Q: What does PET-OMat-S+D3(BJ) (machine-learned potential) give for ordered Cd₀.₅Hg₀.₅Te (P3m1)?
A: The V/N is 34.9 A^3/atom.

Task: estimate the DFT-PBEsol result for ordered Ca₀.₅Ba₀.₅H₂ (P-6m2).
Answer: electron effective mass 0.42 m_e

Q: What does DFT (LDA) give for ε-FeSi (at 4 gigapascals) (remark: without LO-TO splitting)?
A: The ω_max(Γ) is 501 cm-1.
Experimentally, FeSi (cubic B20, P213) at ambient pressure has a highest zone-centre phonon of 454 cm⁻¹ (single crystal, 4 K, far-infrared reflectivity).

Q: What does GW (G₀W₀@PBE) give for Br1 Ge1 I2 Rb1 (Cm)?
A: The calculated lowest direct band-gap energy E_dir is 1.329 eV.

Q: What does DFT-PBEsol give for Hf1 Se6 V1 Zr1 (P3m1)?
A: The V/N is 22.2 A^3/atom.

Q: What does DFT-PBE give for Pt2Ge (P63/mmc) (at 1.5 GPa)?
A: The mean density of states in a window of roughly ±0.2 eV centred on EF is 0.533 states/eV per atom.

Q: What does PBE+D3(BJ)+SOC give for S2 Sn1 (I-42d)?
A: The calculated band gap is 1.63 eV.
Experiment gives S2 Sn1 (berndtite, P-3m1) a band gap of 2.1 eV.

Q: What does DFT-PBE give for Co1 Ga1 Y1 (Pnma)?
A: The magnetic moment is 0.00 μB/atom.

Q: What does DFT-PBEsol give for ordered Al₀.₇₅Ga₀.₂₅Sb (P-43m) (under biaxial strain of -1% in the (001) plane)?
A: The calculated lowest direct band-gap energy E_dir is 0.644 eV.

Q: What does DFT-PBEsol give for ordered Ge₁.₅Si₁.₅N₄ (P31c) ((0001)-plane biaxial strain: +3%, cell clamped out of plane) (remark: doubtful)?
A: The hole conductivity effective mass (directional harmonic mean) is 1.320 m_e.

Q: What does DFT-PBEsol give for C1 Hf2 N2 V1 (Imm2) (remark: not the ground state; doubtful)?
A: The V/N is 10.8 A^3/atom.

Q: What does SevenNet-0 (machine-learned potential) give for Co3 Cu3 Sn2 (Pmm2) (-2.4% strain applied along the [100] axis)?
A: The strain energy per atom is 2.519 meV atom⁻¹ and the longitudinal stress in uniaxial tension (+) or compression (−) is -2.575 GPa.

Task: estimate the LAK result for NbHfO4 (Cmmm).
Answer: mean density of states in a window of roughly ±0.2 eV centred on EF 0.411 states/eV per atom

Task: estimate the PBE+U result for V7SnO12 (P1).
Answer: largest on-site spin moment 1.910 Bohr magnetons

Q: What does MACE-MPA-0+D3(BJ) (machine-learned potential) give for Ba1 O9 Sr2 Zr3 (P4/mmm)?
A: The V/N is 14.8 A^3/atom.

Task: estimate the DFT-PBEsol result for an atomically thin sheet of Hf1 Se8 Sn2 Zr1 (remark: doubtful).
Answer: E_vac − EF 5.81 eV